DFT results

Task: estimate the HISS result for the (11-20) surface of Ti4InGeC2 [P-6m2] (6.2 Å film).
Answer: computed energy band gap 0.00 eV

Q: What does GW (G0W0 from PBEsol) give for a neutral In-on-Al antisite (site 2 of 4) in InAl4P4As [R3m] (40-atom cell)?
A: The computed width of the largest electronic gap close to E_F is 1.637 eV and the computed highest occupied to lowest unoccupied eigenvalue gap is 1.637 eV.

Task: estimate the HISS result for La2CoPtO6 [P2_1/c].
Answer: computed energy band gap 3.92 eV

Task: estimate the DFT (PBEsol) result for a neutral vacancy on the Ti sublattice in HfTi2N4 [Cmcm] (42-atom supercell, referenced to the pure elements).
Answer: defect formation enthalpy ΔH_f 9.48 eV

Q: What does DD-r2SCANH give for Pb substituting for Ga (site 2 of 3) in In2Ga3AlP6 [Pm] (1 in 6) (remark: doubtful)?
A: The computed width of the largest electronic gap close to E_F is 0.576 eV, the total spin magnetic moment of the cell is 0.001 Bohr magnetons and the maximum site-projected spin moment is 0.000 Bohr magnetons.

Q: What does r2SCAN meta-GGA give for Cd3ZnHg2O6 [C2/m]?
A: The mean Hg–neighbor distance (2 nearest neighbors) is 2.038 Å and the mean Zn–neighbor distance (2 nearest neighbors) is 1.826 Å.

Task: estimate the vdW-DF result for the (11-20) face of CaPtP [P-6m2] (10.0-Å-thick slab) (remark: doubtful: it includes the strain energy of another functional's geometry).
Answer: surface energy σ 1.10 J/m2

Q: What does DFT (PBEsol) give for Ag2HgSiS4 [I-42m]?
A: The C33 is 84.85 GPa, the C44 is 22.58 GPa, the VRH Poisson's ratio is 0.380, the speed of sound (longitudinal, polycrystalline) is 4.100 km/s, the v_t (polycrystal) is 1.804 km/s and the elastic Debye temperature θ_D is 217.3 K.

Q: What does HSE06 hybrid DFT give for a substitutional Ti impurity at the Cd site in stannite CCdTS (on 1 of 4 sublattice sites)?
A: The computed width of the largest electronic gap close to E_F is 0.239 eV, the computed highest occupied to lowest unoccupied eigenvalue gap is 0.000 eV, the total spin magnetic moment of the cell is 0.000 Bohr magnetons and the maximum site-projected spin moment is 0.003 Bohr magnetons.
In the lab, undoped Cu2CdSnS4 (I-42m) shows a band gap of 1.38 eV.

Task: estimate the HSE06 hybrid DFT result for a substitutional N impurity at the O site in Sn2OF5 [C2/m] (on 1 of 4 sublattice sites).
Answer: total spin magnetic moment of the cell 1 Bohr magnetons

Task: estimate the DFT (PBEsol) result for a neutral vacancy on the Si sublattice (site 3 of 3) in WTiSi3C5 [P3m1] (40-atom host supercell).
Answer: density of states N(E) averaged over approximately E_F ± 0.4 eV 0.290 states/eV per atom

Task: estimate the SCAN result for the (100) surface of Ba4SbTe2Br [I4/mmm] (3.4 Å film) (remark: doubtful: it includes the strain energy of another functional's geometry).
Answer: surface energy σ 0.37 J/m2

Q: What does HSEsol+SOC give for the (100) face of ZnSb2 [P2_1/c] (9.8-Å-thick slab)?
A: The computed minimum direct band gap is 1.181 eV.

Q: What does DFT (PBEsol) give for a neutral Cr vacancy in HfWCr4 [F-43m] (24-atom cell)?
A: The density of states N(E) averaged over approximately E_F ± 0.4 eV is 0.925 states/eV per atom.

Task: estimate the r2SCAN meta-GGA result for CaYNi2As2 [P6_3/mmc].
Answer: a 4.008 Å and c lattice constant 16.17 Å

Task: estimate the HSE06 hybrid DFT result for the (100) face of Co5Pt2 [C2/m] (8.0-Å-thick slab).
Answer: computed energy band gap 0.00 eV

Q: What does r2SCAN+D3(BJ) give for AgSbSe3 [C2/m]?
A: The density of states N(E) averaged over approximately E_F ± 0.4 eV is 0.413 states/eV per atom.

Task: estimate the r2SCAN+D3(BJ) result for SbTeBr [P3m1].
Answer: C44 10.62 GPa and VRH Poisson's ratio 0.253

Q: What does r2SCAN meta-GGA give for the (110) surface of TaSe4 [P4/mcc] (12.5 Å film) (remark: doubtful)?
A: The electron work function is 4.05 eV.

Task: estimate the LAK result for Zr6GaBi2 [P-62m].
Answer: computed energy band gap 0.00 eV

Q: What does DFT (PBEsol) give for a (110) thin film of TaAu2Cu (about 8 Å thick, with silver in place of the outermost gold)?
A: The density of states N(E) averaged over approximately E_F ± 0.2 eV is 0.708 states/eV per atom.

Task: estimate the PET-OMat-S (machine-learned potential) result for the (0001) face of Ta2WCo9 [P-3m1] (18.6-Å-thick slab).
Answer: surface energy σ 2.40 J/m2

Q: What does r2SCAN+rVV10 give for a neutral Cr vacancy (site 3 of 3) in CsCr5S8 [C2/m] (28-atom cell) (remark: not the ground state)?
A: The total spin magnetic moment of the cell is 24 Bohr magnetons and the maximum site-projected spin moment is 2.855 Bohr magnetons.

Task: estimate the r2SCAN meta-GGA result for a neutral vacancy on the Si sublattice (5-fold site) in La2Ir4CuSi3 [P-4m2] (30-atom host supercell).
Answer: mean radial displacement of the defect's first coordination shell (positive outward) 0.098 Å and largest displacement of a host atom 0.549 Å